Compound, Symmetry, lab value, Theory, Result
W2RuN (10-10) surface, "P63/mmc, No. 194", -, r2SCAN meta-GGA, electron work function 4.72 eV
In2SbSeS, "P-3m1, No. 164", -, r2SCAN+rVV10, shear modulus G 16 GPa; elastic modulus 39 GPa
CaPbAlNbO6 (11-20) surface, "R3, No. 146", -, r2SCAN meta-GGA, E_surf 1.15 J m⁻²
Ta2Ir5Pd (111) surface, "P4/mmm, No. 123", -, r2SCAN meta-GGA, E_surf 3.01 J m⁻²
Ba5BiO7, "C2/m, No. 12", -, r2SCAN+rVV10, magnetic moment per atom 0.00 μB per atom
LaY2ScNi4, Pmm2, -, r2SCAN meta-GGA, shear modulus G 24 GPa; elastic modulus 64 GPa
hcp zirconium (11-23) surface, -, Zr (P63/mmc): work function = 4.05 eV (photoelectric measurement), r2SCAN meta-GGA, electron work function 3.29 eV
Tl4Sr3O5 (100) surface, "C2/m, No. 12", -, r2SCAN meta-GGA, E_surf 0.08 J m⁻²